ZrS2, 2D slab
functional: HSEsol
calculated lowest direct bandgap: 2.540 eV

CdSiSeTe2 (space group R3m), -3.6% biaxial strain in the (0001) plane
functional: rVV10
remark: doubtful: the k-mesh, or the interpolation on it, may be too coarse
average DOS within approximately ±0.2 eV of the Fermi level: 0.449 states/eV per atom

CdMnS2 (space group R3m)
functional: DFT (PBE)
remark: not the ground state
maximum atom-resolved spin moment: 4.327 μB

NaCl-type LaAs, +4.5% biaxial strain in the (001) plane, other dimensions held
functional: SevenNet-l3i5 (machine-learned potential)
remark: without LO-TO splitting
highest phonon wavenumber at q = 0 (without LO–TO splitting): 97 cm-1

willemite-II Si3N4 (space group I-43d), +1% biaxial strain in the (111) plane
functional: SevenNet-l3i5+D3(BJ) (machine-learned potential)
mean atomic volume: 9.7 Å³ per atom
experiment: unstrained Si3N4 (P63/m): volume = 10.40 Å³/atom (295 K, diffraction)

HfPtSiP (space group P4/nmm)
functional: DFT (PBE)
calculated electronic band gap: 0.00 eV

InGaTe3 (space group R3c)
functional: MACE-MPA-0 (machine-learned potential)
ΔEf: -0.18 eV/atom

alpha-PbO2-type TiO2, -0.5% uniaxial strain along [001]
functional: DFT-LDA
first-shell O bond distance (max.): 2.058 Å
average transverse strain: 0.165 %

Be3In (space group P-6m2)
functional: r2SCAN meta-GGA
average DOS within approximately ±0.2 eV of the Fermi level: 0.298 states/eV per atom
average Fermi velocity: 8.758 10⁵ m/s

Cr2AlC MAX phase (space group P6_3/mmc)
functional: WC
average DOS within approximately ±0.2 eV of the Fermi level: 0.833 states/eV per atom

SnReSe4 (space group P2/m), at 1.5 GPa
functional: DFT (PBEsol)
average DOS within approximately ±0.2 eV of the Fermi level: 0.625 states/eV per atom
maximum atom-resolved spin moment: 0.000 μB

Co3NiSi8 (space group C2/m), -2.4% uniaxial strain along [001]
functional: DFT (PBE)
first-shell Ni bond distance (max.): 2.353 Å
average transverse strain: 0.795 %

TaVH (space group Cm), +1.5% biaxial strain in the (001) plane
functional: MACE-MPA-0 (machine-learned potential)
elastic strain energy: 3.431 meV/atom
mean biaxial stress (tension positive): 3.180 GPa

WPtS2Se2 (space group C2/m), at 3 GPa
functional: r2SCAN+rVV10
lattice parameter along the a axis: 12.03 Å
unit cell dimension b: 3.445 Å
unit cell dimension c: 6.306 Å
mass per unit volume: 8.623 g/cm³
mean nearest-neighbour distance: 2.429 Å
shortest Pt nearest-neighbour distance: 2.403 Å

2H-GaSb
functional: r2SCAN meta-GGA
min. optical phonon freq. at Γ (imag. as negative): 40.42 cm-1

HfRh3 (space group Pm-3m)
functional: SevenNet-l3i5 (machine-learned potential)
min. optical phonon freq. at Γ (imag. as negative): 93.61 cm-1

CrPtSi (space group Pnma)
functional: DFT (PBE)
magnetization M: 0.00 μB per atom

Ti2Rh5Cu2Al5 (space group P4mm)
functional: DFT (PBEsol)
mean atomic volume: 13.4 Å³ per atom

ZrSn3O8 (space group P2)
functional: mBJ
conduction-band effective mass: 0.41 m_0

Mg3S2Se (space group P3m1)
functional: r2SCAN meta-GGA
mean atomic volume: 23.8 Å³ per atom

ordered HfS1.5Se0.5, 2D slab, +3% uniaxial strain in its plane, at right angles to a shortest lattice vector, other dimensions held
functional: HSE06@PBE
electron affinity χ: 4.64 eV

La2CoAlO6 (space group P4/mmm), -1% biaxial strain in the (100) plane
functional: rSCAN
magnetization M: 0.20 μB per atom

CdBe4STe4 (space group Imm2)
functional: HSE06@PBE
calculated lowest direct bandgap: 3.103 eV

LiCuIn2Se4 (space group I-4), -2.4% biaxial strain in the (001) plane
functional: PET-OMAD-S (machine-learned potential)
elastic strain energy: 4.246 meV/atom
mean biaxial stress (tension positive): -1.178 GPa